First-principles data

With GW (G0W0 from PBE), we obtain for wurtzite AlSb in P6_3mc a calculated bandgap of 1.6 eV. Experimentally, AlSb (F-43m) has a band gap of 1.68 eV (27 K).
Calculations on Ti3SiO8 in P2/m (-2.4% (001) biaxial strain) with HSE03 yield a calculated bandgap of 2.9 eV.
With HSE06@PBE, we obtain for Ba2ZrSnO6 in P4/mmm a calculated bandgap of 3.9 eV. Measurements on BaZr0.5Sn0.5O3 (alloy, Pm-3m) find a band gap of 4.2 eV (UV-vis diffuse reflectance at room temperature).
Calculations on W3MoC4 in Imm2 (-1.5% uniaxial strain along [100]) with optB88-vdW yield a calculated bandgap of 0.0 eV.
With GW (G0W0 from PBE), we obtain for ordered Hf0.75Zr0.25O2 in P-4m2 a calculated bandgap of 6.1 eV.
Calculations on NiCoGeSi in Pm with PBE yield a calculated bandgap of 0.0 eV.
With PBEsol, we obtain for Ru4GeP in P4mm a calculated bandgap of 0.0 eV.
Calculations on CoTiSi in P-62m (+1% (0001) biaxial strain) with LDA yield a calculated bandgap of 0.0 eV.
Calculations on ZnSiN2 in R3m (-1% biaxial strain in the (0001) plane) with HSE06@PBE yield a calculated bandgap of 2.1 eV.
Calculations on gamma-Si3N4 in Fd-3m (+1% biaxial strain in the (001) plane, other dimensions held) with GFN1-xTB (tight binding) yield a calculated bandgap of 4.4 eV. In experiments on unstrained Si3N4 (Fd-3m), the band gap is 5.05 eV.
With HSE06@PBE, we obtain for cubic SnSrO3 (uniaxial [001] strain of +1%) a calculated bandgap of 2.6 eV. Measurements on SnSrO3 (Pnma) find an optical gap of 3.88 eV (298 K, direct allowed, undoped sample, UV-visible absorption).
Calculations on Sc2RuFeO6 in C2/m with HSE06 yield a calculated bandgap of 0.0 eV.